Calculated properties

| compound | space group | case | method | remark | magnetic moment per atom [Bohr magnetons per atom] | lab value |
|---|---|---|---|---|---|---|
| layered perovskite F4MnRb2 | - | -0.75% (001) biaxial strain | DFT-LDA | - | 0.00 | - |
| Fe2MnNi9 | P4/mmm | (001) in-plane biaxial strain of +1%, no out-of-plane cell relaxation | WC | - | 1.21 | - |
| Co4Ge2LaNi6 | P4/nmm | - | GGA-PBE | - | 0.53 | - |
| antiperovskite CFe3Ga | - | - | DFT-LDA | - | 0.58 | - |
| Fe3Co3Pb2C2 | Pmmm | +1.5% biaxial strain in the (100) plane | GGA-PBEsol | - | 0.64 | - |
| AsFe2Li2P | P4mm | AFM, alternating (001) planes | GGA-PBEsol | - | 0.00 | - |
| Pt2Se4Te2V | C2/m | - | GGA-PBEsol | - | 0.18 | - |
| NiSiTa | F-43m | fixed VNiSi cell | GGA-PBE | - | 0.00 | - |
| Cu2Ru | Fm-3m | - | r2SCAN+rVV10 | - | 0.64 | - |
| Ni | - | - | r2SCAN meta-GGA | - | 0.72 | saturation moment per atom = 0.606 μB (extrapolated to 0 K) |
| HfS4V | Pc | - | GGA-PBEsol | - | 0.17 | - |
| Co2NiRu | P4/mmm | - | GGA-PBEsol | not the ground state | 0.68 | - |
| Co3FeO16P4 | Pm | - | r2SCAN meta-GGA | - | 0.04 | - |
| As4Co2La | Fddd | - | GGA-PBE | - | 0.16 | - |
| SbSe4V | P-6m2 | - | DFT-LDA | - | 0.13 | - |
| AlHN2V | P-6m2 | +2% (0001) biaxial strain | SCAN | - | 0.19 | - |
| NiO6Sr2Te | P4/mcc | - | GGA-PBE | not the ground state | 0.15 | - |
| FePd2Pt | Fmmm | AFM, alternating (100) planes | GGA-PBE | - | 0.00 | - |
| AsNiO4Rb | R-3 | - | PBE+U | - | 0.00 | - |
| FePd | Pm-3m | fixed CoFe cell | GGA-PBE | - | 1.62 | unstrained Fe0.5Pd0.5 (alloy, Fm-3m): saturation moment per atom = 1.604 μB |
| Al3La2O9Ti | Cmmm | pressurized to 3 GPa | GGA-PBE | - | 0.07 | - |
| CoMoS2Se2 | - | sheet, ε_yy = +3%, other strain components zero, y in-plane and ⊥ shortest lattice vector | GGA-PBE | - | 0.16 | - |
| CuF4Ni | Cmmm | +3% [100] uniaxial strain | WC | - | 0.41 | - |
| CoCu5Ni4 | P-6m2 | +1.5% (0001) biaxial strain | GGA-PBEsol | - | 0.18 | - |
| Mo2N6VZr3 | P3m1 | - | GGA-PBEsol | - | 0.03 | - |
| KFe2F6 | C2/c | - | PBE+U | - | 0.00 | - |
| cubic F3KMn | - | - | r2SCAN meta-GGA | not the ground state | 1.00 | - |
| Sr2TiRuO6 | P4/mmm | +0.8% biaxial strain in the (001) plane | r2SCAN meta-GGA | doubtful | 0.20 | - |
| Magnéli phase V5O9 | P-1 | +2.4% biaxial strain in the (001) plane | GGA-PBEsol | - | 0.50 | - |
| Fe2O6PbSr | P4/mmm | - | TPSS | - | 0.69 | - |
| WTaIr2Co4 | Amm2 | - | GGA-PBEsol | doubtful | 0.06 | - |
| KYIrO4 | I4mm | - | GGA-PBE | - | 0.00 | - |